Calculated properties

| crystal | space group | observed | method | atomic volume [Å3/atom] |
|---|---|---|---|---|
| ZnCdNi4O8 | F-43m | - | MACE-MPA-0 (machine-learned potential) | 10.8 |
| tetragonal SrTiO3 | I4/mcm | volume 11.84 Å³/atom (diffraction) | AM05 | 11.9 |
| W$_3$Cr$_2$MoN$_6$ (tungsten chromium molybdenum nitride) | R3, no. 146 | - | GGA-PBEsol | 9.3 |
| Cu$_3$Mg$_3$P$_4$ (copper magnesium phosphide) | P-43m, no. 215 | - | GGA-PBEsol | 17.5 |